1. SnZnO$_{2}$ in P4mm: r2SCAN+rVV10 formation energy -1.33 eV/atom
2. RbTiBr$_{3}$ in P6$_{3}$/mmc, under biaxial strain of -2.4% in the (11-20) plane: OFR2 (remark: doubtful: the k-mesh, or the interpolation on it, may be too coarse) largest spin moment on one atom 1.068 μB
3. RbLiCuAs in P21/m, +1% biaxial strain in the (001) plane: DSH calculated band gap 1.77 eV
4. Li2YScTe4 in P2/m: GGA-PBEsol (remark: without LO-TO splitting) highest zone-center phonon 262 cm-1
5. anti-Ruddlesden–Popper Ca$_{4}$Bi$_{2}$O: GGA-PBEsol formation energy -1.57 eV/atom
6. Pb3CdBi in P21/m: GGA-PBEsol volume 28.9 Å³/atom
7. scheelite-type YVO4 in I41/a: HSE volume 11.8 Å³/atom [measured: YVO4 (I41/amd): volume 13.28 Å³/atom (diffraction)]
8. Al2IrCrO8 in Cmmm: r²SCAN density 6.193 g/cm³, mean distance to the nearest neighbour 1.883 Å, lattice constant a 6.168 Å, lattice constant b 6.315 Å, lattice constant c 5.867 Å, mean distance from the Al site to its 6 nearest neighbours 1.898 Å